Within r²SCAN, AgCuCl2 (space group P3m1) (+2.4% biaxial strain in the (0001) plane) is found to have a calculated smallest direct gap of 0.607 eV.
orthorhombic AgBiK2 (space group Cmcm, No. 63) was studied in HSE06@PBE, where its calculated smallest direct gap equals 1.469 eV.
Within PBE+D3(BJ), trigonal MoSSe3W (space group P3m1, No. 156) (+3% biaxial strain in the (0001) plane) is found to have a calculated smallest direct gap of 0.982 eV.
BiSeCl (space group Pnma) (+3.38% shear strain between [010] and [001]) was studied in HSE06@PBE, where its calculated smallest direct gap equals 2.388 eV.
monoclinic S5Te3W4 (space group Pm, No. 6) (at 1 GPa) was studied in LDA, where its calculated smallest direct gap equals 0.551 eV.
trigonal MgO2Zn (space group P3m1, No. 156) (+1.5% uniaxial strain along [11-20]) was studied in LDA, where its calculated smallest direct gap equals 1.698 eV. In the lab, MgO2Zn (alloy, P63mc) shows a band gap of 4.5 eV (film).
monoclinic S4SnZr (space group P2/m, No. 10) was studied in HSE06, where its calculated smallest direct gap equals 1.296 eV.
Within PBE+D3(BJ), trigonal MoS4W (space group P-3m1, No. 164) (-0.5% biaxial strain in the (0001) plane) is found to have a calculated smallest direct gap of 1.586 eV. In experiments on unstrained Mo0.5W0.5S2 (alloy, 2H, P63/mmc), the smallest direct gap is 1.94 eV (80 K, reflectance spectroscopy).